Simulation summary

formula  symmetry  system  functional  volume [Å³ per atom]  observed
AlB2-type ScB₂  -  -  r2SCAN meta-GGA  10.1  volume 10.08 Å³/atom (diffraction)
BaHgO2  R-3m  -0.5% biaxial strain in the (0001) plane  DFT (PBEsol)  23.3  unstrained BaHgO2 (P6322): volume 20.59 Å³/atom (diffraction)